First-principles data

| formula | symmetry | case | theory | result | expt. |
|---|---|---|---|---|---|
| titanium dioxide-II | - | La_Ti, 1/8 substitution | SCAN0 | calculated widest gap near the Fermi level 2.237 eV; net spin moment of the cell 1 μB; largest spin moment on one atom 0.445 μB | TiO2 (Pbcn): band gap 3.18 eV (powder, nanostructure, valence-loss EELS and UV-VIS diffuse reflectance) |
| monoclinic ZrSe2Br2 | C2/m | Te_Br, 1/12 substitution | TASK | calculated widest gap near the Fermi level 1.025 eV; calculated gap between filled and empty levels 1.025 eV | - |